[DFT (r2SCAN)] hexagonal TaVSe4 [P-6m2], spins ferromagnetic: magnetic moment = 0.28 μB/atom
[MS2] rutile FeF2: magnetic moment = 0.00 μB/atom [expt.: FeF2 (amorphous): saturation moment per atom = 1.3 μB (film, approximate; saturated at high field, below 21 K, magnetization)]
[DFT (r2SCAN)] CaMnF5 [C2/c]: magnetic moment = 0.00 μB/atom
[DFT (PBEsol)] tetragonal PdCoFe2 [P4/mmm]: magnetic moment = 1.89 μB/atom
[DFT (PBE)] L12 Pd3Fe [Pm-3m], +2.4% biaxial strain in the (001) plane: magnetic moment = 1.07 μB/atom [expt.: unstrained Pd3Fe (Cu3Au type, Pm-3m): saturation moment per atom = 1.09 μB (0 K, ordered state)]
[DFT (PBE)] monoclinic SnCoNa2O4 [C2/m], +1% biaxial strain in the (001) plane: magnetic moment = 0.38 μB/atom
[DFT (PBEsol)] rhombohedral NbCrCSi [R3m]: magnetic moment = 0.10 μB/atom
[vdW-DF2] Cu2Sb-type Mn2Sb (remark: not the ground state): magnetic moment = 2.39 μB/atom [expt.: saturation moment per atom = 0.624 μB (Cu2Sb (C38) type, extrapolated to 0 K, magnetization)]
[DFT (PBEsol)] tetragonal Bi3Eu [P4/mmm], -0.75% biaxial strain in the (001) plane: magnetic moment = 0.00 μB/atom
[DFT (PBE)] Fe13Co3 [P4/mmm], +3% biaxial strain in the (001) plane, other dimensions held: magnetic moment = 2.41 μB/atom
[PBE+D3(BJ)] 1T-VTe2, +1% uniaxial strain along [0001]: magnetic moment = 0.24 μB/atom
[DFT-LDA] monoclinic V2In2O3S3 [C2], spins ferromagnetic: magnetic moment = 0.38 μB/atom
[SCAN] FeCoF4 [Cmmm], -0.8% uniaxial strain along [010]: magnetic moment = 0.17 μB/atom
[DFT (PBEsol)] tetragonal FeNi [P4mm], -1.5% biaxial strain in the (001) plane, other dimensions held: magnetic moment = 1.58 μB/atom [expt.: unstrained Fe0.5Ni0.5 (alloy, Fm-3m): saturation moment per atom = 1.69 μB (experimental value quoted from Swartzendruber et al.)]
[DFT (PBEsol)] cubic WCoSr2O6 [Fm-3m]: magnetic moment = 0.30 μB/atom
[DFT (PBE)] Pb2TiTaO6 [Pmm2], at 1.5 GPa: magnetic moment = 0.06 μB/atom
[DFT (PBEsol)] monoclinic NiCoRu [Cm], +2.4% biaxial strain in the (100) plane, other dimensions held: magnetic moment = 0.63 μB/atom
[DFT (PBEsol)] B2 CuTi [Pm-3m]: magnetic moment = 0.43 μB/atom
[WC] rhombohedral Zn4CdCoO6 [R3]: magnetic moment = 0.26 μB/atom
[hybrid DFT (HSE06)] BaSrRuTiO6 [I-4m2]: magnetic moment = 0.20 μB/atom
[DFT (PBEsol)] orthorhombic Ni6PtFe [Cmcm], +0.75% biaxial strain in the (010) plane: magnetic moment = 0.87 μB/atom
[LAK] monoclinic VTiHfN3 [C2]: magnetic moment = 0.28 μB/atom
[SCAN] hexagonal CuAgEu2P2 [P-6m2]: magnetic moment = 2.34 μB/atom
[DFT (PBE)] Na2MnZnSb2 [P-4m2], +1% biaxial strain in the (001) plane: magnetic moment = 0.00 μB/atom